First-principles data

Within r²SCAN, NbCo4Ge3 in I4/mmm, #139 (remark: doubtful: it relaxed to a cell whose proportions differ from the given one's by over 8%) is found to have a transverse speed of sound in a polycrystal of 2.297 km/s and an elastic Debye temperature of 331.0 K. BeCd3Te4 in I-42m, #121 (shear strain of +1.12% between the [100] and [001] directions) was studied in LC-ωPBE, where its calculated band gap equals 6.36 eV. BaAl2SnO6 in P4/mmm, #123 (at 4 GPa) was studied in r²SCAN, where its lattice constant a equals 3.775 Å, its lattice constant c equals 7.331 Å, its density equals 6.454 g/cm³, its mean distance to the nearest neighbour equals 1.993 Å, its shortest distance from O to its first shell of neighbours equals 1.771 Å and its longest distance from O to its first shell of neighbours equals 1.896 Å. Within HSE06+D3(BJ), bromine in Immm, #71 is found to have a density of states within about 0.2 eV of the Fermi level of 0.351 states/eV per atom and a mean Fermi velocity of 13.22 10⁵ m/s. Mg2HgZnTe4 in P3m1 was studied in HSE06, where its formation energy equals -0.72 eV per atom. Within SevenNet-0 (machine-learned potential), wolframite nickel tungstate ((010) in-plane biaxial strain of +1%) is found to have a volume of 11.3 Å³ per atom. As measured, unstrained NiWO4 (P2/c) has a volume of 10.65 Å³/atom (diffraction). Within GFN1-xTB (tight binding), GaAl3P3Bi in R3m, #160 is found to have a volume of 24.9 Å³ per atom. Within PET-OMat-S (machine-learned potential), LaV2B2 in I4/mmm (remark: without LO-TO splitting) is found to have a highest zone-center phonon frequency of 475 cm⁻¹. Within PBEsol, CoZn6Pd in P4/mmm (at 15 GPa) is found to have a volume of 11.9 Å³ per atom. Within HSE06+D3(BJ), C14H10Ga2Cl4O4 in P-1, #2 (remark: doubtful) is found to have a hole mass (harmonic mean over directions) of 7.826 m_e. As2Te5 in C2/m (+1% biaxial strain in the (100) plane) was studied in rev-vdW-DF2, where its calculated band gap equals 0.00 eV. MgGeO3 in P21/m (-1.5% uniaxial strain along [010]) was studied in LMBJ, where its calculated smallest direct gap equals 6.106 eV. Experiment gives unstrained MgGeO3 (Pbca) an optical gap of 5.68 eV (polycrystal, 295 K, diffuse reflectance). AgTlO2 in R-3m was studied in LDA, where its density of states within about 0.2 eV of the Fermi level equals 0.248 states/eV per atom and its mean Fermi velocity equals 2.308 10⁵ m/s. Ba2MnIn2O6 in R-3m was studied in PBEsol, where its largest spin moment on one atom equals 2.799 μB. Within HSE06, orthorhombic strontium molybdate(IV) (under biaxial strain of +1.6% in the (001) plane, other dimensions fixed) is found to have a density of states within about 0.4 eV of the Fermi level of 0.319 states/eV per atom, an energy relative to the unstrained cell of 8.729 meV/atom and a mean in-plane stress, positive in tension of 6.841 GPa. KRbCd2Rh2Cl12 in C2, #5 was studied in r²SCAN (remark: doubtful), where its hole mass (harmonic mean over directions) equals 3.510 m_e. Within PBEsol, Sc2In2GaN5 in R3m (at 20 GPa) is found to have a mean electron effective mass of 0.52 electron masses. Within AM05, YCo5 in P6/mmm, #191 (+2% strain applied along the [11-20] axis) is found to have a density of states within about 0.2 eV of the Fermi level of 1.519 states/eV per atom, a spin polarisation near the Fermi level of -78.22 % and a largest spin moment on one atom of 1.572 μB. In experiments on unstrained YCo5 (P6/mmm), the ordered moment is 1.72 μB (for Co, polarized neutron diffraction). Within r²SCAN, CoTaNbSb3 in I212121, #24 is found to have a net magnetic moment of 0.28 μB per atom. CoCr2Se4 in C2/m, #12 ((001) in-plane biaxial strain of -1.5%) was studied in vdW-DF-C09, where its net magnetic moment equals 0.89 μB per atom. Fe6GaSi in P-6m2, #187 was studied in SevenNet-l3i5 (machine-learned potential), where its shear modulus (Hill average) equals 53.81 GPa, its Young's modulus (Hill average) equals 141.8 GPa, its elastic constant C11 equals 212.1 GPa, its elastic constant C12 equals 118.5 GPa, its elastic constant C13 equals 63.77 GPa and its elastic constant C33 equals 250.4 GPa. Mg2Cu in P4/mmm, #123 was studied in PBEsol, where its formation energy equals 0.05 eV per atom. Experimentally, Mg2Cu (Fddd) has a formation enthalpy of -28.65 kJ/mol (calorimetry). Within PBEsol, Ni2ZrTi in C2/m, #12 (at 2.5 GPa) is found to have a volume of 14.5 Å³ per atom. Within r²SCAN, Na3CrH6 in C2/m (-1.5% biaxial strain in the (001) plane, other dimensions held) is found to have a calculated band gap of 2.92 eV. Within mBEEF, In2AsSb in P1, #1 is found to have a calculated band gap of 0.00 eV. When InAs0.50Sb0.50 (alloy, zinc blende, F-43m) is measured, the band gap is 0.11 eV (film, 5 K, magneto-infrared transmission). Within optB88-vdW, wurtzite mercury selenide is found to have a formation energy of -0.14 eV per atom. In experiments on HgSe (F-43m), the formation enthalpy is -43.3 kJ/mol, or -0.224 eV/atom. C4H8N2O2Se in P-1, #2 was studied in rVV10 (remark: doubtful), where its hole mass (harmonic mean over directions) equals 3.346 m_e. Within r²SCAN, Sr2LuInTe4 in P2/m (on the lattice of Sr2LaInTe4) is found to have a mean distance to the nearest neighbour of 3.228 Å and a mean distance from the Lu site to its 6 nearest neighbours of 3.162 Å. Within PBEsol, Pt2Ni3Pb4 in P3m1, #156 ((0001) in-plane biaxial strain of -1.5%) is found to have a density of states within about 0.2 eV of the Fermi level of 0.523 states/eV per atom, an energy relative to the unstrained cell of 5.776 meV/atom and a mean in-plane stress, positive in tension of -3.368 GPa. NaLa2TaO6 in P21/c (+3% shear strain between [010] and [001]) was studied in PET-OMat-S (machine-learned potential), where its energy relative to the unstrained cell equals 2.326 meV/atom and its shear stress equals 1.749 GPa. Within PBEsol+DMFT, Mn7Ge in Fm-3m, #225 is found to have a calculated band gap of 0.00 eV. Within PBEsol, Na2MnF6 in P-31m is found to have a volume of 12.5 Å³ per atom.